Calculated properties

When intermetallic TiAl2 (space group Immm, no. 71) is calculated with DFT-r2SCAN, the V/N is 16.1 Å^3/atom. In the lab, TiAl2 (Cmmm) shows a volume of 16.09 Å³/atom (diffraction).
When PoS23Sc24Te12 (space group Pmm2, no. 25) is calculated with HSEsol, the E_f is -1.88 eV/atom.